DFT results

Experimentally, LaSeF (P63/mmc) has a band gap of 2.81 eV (powder, diffuse reflectance). LaSeF in P6_3/mmc was studied in TPSS, where its computed band gap Eg equals 1.78 eV.

Within rVV10, an ultrathin sheet of Mn2NiO8 in P-3 (2 layers) is found to have an IP of 7.81 eV.